r2SCAN+D3(BJ) gives orthorhombic silicon diphosphide [#62] a calculated widest gap near the Fermi level of 1.479 eV and a calculated gap between filled and empty levels of 1.479 eV. Experiment gives it an optical gap of 2.06 eV (5.5 K, A-exciton photoluminescence).
GGA-PBEsol predicts that Pb substituting for Bi in LaBiAl2O6 [R32] (1 in 4) has a calculated widest gap near the Fermi level of 2.439 eV and a calculated gap between filled and empty levels of 0.031 eV.
r²SCAN gives Ga4P3As [Pm] a calculated widest gap near the Fermi level of 1.705 eV and a calculated gap between filled and empty levels of 1.705 eV. As measured, GaP0.75As0.25 (alloy, F-43m) has a band gap of 2.12 eV (300 K, indirect, single-crystal epitaxial film, optical measurement).
HSE06 predicts that a N-for-As substitution (N_As) in AlAs2In3P2 [#38] (sublattice concentration 1/8) has a calculated widest gap near the Fermi level of 0.833 eV and a calculated gap between filled and empty levels of 0.833 eV.
DSH predicts that a Pb-for-Sc substitution (Pb_Sc) in GaO6Sc3 [#148] (sublattice concentration 1/12) has a calculated widest gap near the Fermi level of 2.719 eV, a calculated gap between filled and empty levels of 2.000 eV, a net spin moment of the cell of 1 μB and a largest spin moment on one atom of 0.218 μB.
DD-r2SCANH predicts that a neutral P-site vacancy (V_P) (site 3 of 4) in Al4CdP4Se [#160] (calculated in a cell of 40 atoms) (remark: doubtful) has a calculated widest gap near the Fermi level of 0.892 eV, a net spin moment of the cell of 0.500 μB and a largest spin moment on one atom of 0.047 μB.
DD-PBE0 predicts that Fe substituting for Cu in chalcopyrite CuGaS2 [I-42d] (1 in 8) has a calculated widest gap near the Fermi level of 1.055 eV, a calculated gap between filled and empty levels of 1.055 eV, a net spin moment of the cell of 3 μB and a largest spin moment on one atom of 2.663 μB. As measured, undoped CuGaS2 (I-42d) has a band gap of 2.4 eV.
r2SCAN+D3(BJ) gives a Ge-for-Ga substitution (Ge_Ga) in digallium tetraiodide [#12] (sublattice concentration 1/8) a calculated widest gap near the Fermi level of 0.511 eV and a calculated gap between filled and empty levels of 0.000 eV.
HSE06 predicts that a neutral Nb vacancy in Ca2AlNbO6 [P21/c] (40-atom cell) has a calculated widest gap near the Fermi level of 2.340 eV, a calculated gap between filled and empty levels of 0.312 eV, a net spin moment of the cell of 5 μB and a largest spin moment on one atom of 0.712 μB.
r2SCAN+D3(BJ) gives a neutral Ag-site vacancy (V_Ag) in AgBaLaS3 [#12] (calculated in a cell of 36 atoms) a calculated widest gap near the Fermi level of 1.518 eV and a calculated gap between filled and empty levels of 0.000 eV.
r2SCAN+D3(BJ)-ATM gives a neutral Sn-site vacancy (V_Sn) (site 2 of 2) in a sheet of BiSbSnTe4 (calculated in a cell of 28 atoms) a calculated widest gap near the Fermi level of 0.779 eV and a calculated gap between filled and empty levels of 0.000 eV.
SCAN+rVV10 gives Zn substituting for In in InGaSeTe [P63mc] (1 in 8) (remark: doubtful: the moment doesn't fit the electron count, so bands are partly filled on this k-mesh) a calculated widest gap near the Fermi level of 0.498 eV and a calculated gap between filled and empty levels of 0.000 eV.
evGW0@r2SCAN gives K3H2GeNO3 [P-1] a calculated widest gap near the Fermi level of 5.860 eV and a calculated gap between filled and empty levels of 5.860 eV.
HSE06 gives a neutral Te-on-Zn antisite (next to 3 Se and 1 Te) in Zn2SeTe [R3m] (28-atom cell) a calculated widest gap near the Fermi level of 1.416 eV and a calculated gap between filled and empty levels of 1.416 eV. In experiments on undoped ZnSe0.5Te0.5 (alloy, F-43m), the band gap is 2.3 eV.
HSE06 gives a Sb-for-Se substitution (Sb_Se) in AlAsSeZn [#160] (sublattice concentration 1/7) (remark: doubtful: a missing or small moment may come from starting with too little spin, or none) a calculated widest gap near the Fermi level of 2.247 eV, a net spin moment of the cell of 0.000 μB and a largest spin moment on one atom of 0.000 μB.
HSE06 gives Sn substituting for Al (site 2 of 3) in Al3P2As [Cmc21] (1 in 36) a calculated widest gap near the Fermi level of 2.226 eV and a calculated gap between filled and empty levels of 0.000 eV.
TASK predicts that M-YTaO4 [C2/c] has a calculated widest gap near the Fermi level of 5.290 eV and a calculated gap between filled and empty levels of 5.290 eV. Measurements on it find an optical gap of 5.0 eV (single crystal, absorption edge from Tauc plots of polarized transmittance).
r²SCAN gives Pb substituting for Bi in Ca2BiTaO6 [R-3] (1 in 4) a calculated widest gap near the Fermi level of 1.800 eV and a calculated gap between filled and empty levels of 0.000 eV.
r²SCAN predicts that Ge4NiPt3Ti4 [#115] has a calculated widest gap near the Fermi level of 0.782 eV and a calculated gap between filled and empty levels of 0.782 eV.
DD-RSH-CAM gives As substituting for O (site 1 of 3) in θ-Al2O3 [C2/m] (1 in 36) (remark: doubtful) a calculated widest gap near the Fermi level of 3.154 eV. In the lab, undoped Al2O3 (θ, C2/m) shows a band gap of 7.4 eV.
HSE06 gives a Pd-for-Sc substitution (Pd_Sc) in thortveitite (scandium pyrosilicate) [#12] (sublattice concentration 1/8) a calculated widest gap near the Fermi level of 2.572 eV, a calculated gap between filled and empty levels of 2.495 eV, a net spin moment of the cell of 1 μB and a largest spin moment on one atom of 0.654 μB.
DD-r2SCANH gives neutral Mo on the I site (Mo_I) (site 2 of 4) in molybdenum(III) iodide [#59] (calculated in a cell of 32 atoms) a calculated widest gap near the Fermi level of 1.714 eV, a calculated gap between filled and empty levels of 1.714 eV, a net spin moment of the cell of 1 μB and a largest spin moment on one atom of 2.346 μB.
r2SCAN+D3(BJ) predicts that neutral Sn on the S site (Sn_S) (site 9 of 9) in S9SeSn4Ti [#1] (calculated in a cell of 30 atoms) has a calculated widest gap near the Fermi level of 0.581 eV and a calculated gap between filled and empty levels of 0.230 eV.
HSE06 predicts that a neutral Ba vacancy (8-fold site) in NaBa2Ni3O6 [Fmmm] (24-atom cell) (remark: doubtful: the cells may be in different spin or electronic states, so their differences needn't come from the stated change) has a calculated widest gap near the Fermi level of 0.598 eV, a calculated gap between filled and empty levels of 0.570 eV and a largest spin moment on one atom of 0.776 μB.